Calculated properties

LaSr2LiSe4 [No. 10] / r2SCAN+SOC / electron effective mass m* 0.48 m₀
Fr2K2OBrCl [I4mm] / LDA / volume per atom 32 Å³ per atom
TiSi2C3 [No. 156], ε = -3% along [0001], all other strain components zero / TPSS / theoretical Eg^dir 1.343 eV
HgSnZn2Te4 [C2/m] / PBEsol / E_form -0.2 eV/atom
Ga2In2Co2Fe [No. 69] / PBEsol (remark: doubtful: two programs disagree under PBEsol) / density of states N(E) averaged over approximately EF ± 0.4 eV 0.587 states/eV per atom / maximum site-projected spin moment 1.126 Bohr magnetons
SnLaZn [No. 129] / PBEsol / volume per atom 25 Å³ per atom
AuLaSTe [No. 166] / LDA (remark: doubtful: it includes the strain energy of another functional's geometry) / E_form -1.2 eV/atom
CsBrF2 [P63/mmc] / HSE06 / E_form -1.8 eV/atom
VScO4 [No. 12] / evGW0@r2SCAN / theoretical band gap 4.6 eV [experiment: VScO4 (I41/amd): optical gap = 3.49 eV (77 K, lowest band of the luminescence excitation spectrum)]
double perovskite WCa3O6, (100) biaxial strain, ε = +1.2% / r2SCAN+D3(BJ)-ATM / energy relative to the unstrained structure 2.829 meV atom⁻¹ / mean in-plane stress (negative in compression) 2.941 GPa
PtNi3Fe2 [No. 123] / SevenNet-l3i5 (machine-learned potential) / c44 105.0 GPa / isotropic Poisson ratio (VRH) 0.355 / polycrystalline longitudinal sound velocity 5.526 km/s / transverse acoustic velocity vT in polycrystalline form 2.617 km/s / ΘD (elastic) 382.7 K
CuZnV3 [No. 107] / PBEsol / electrical resistivity at 300 K 47 micro-ohm cm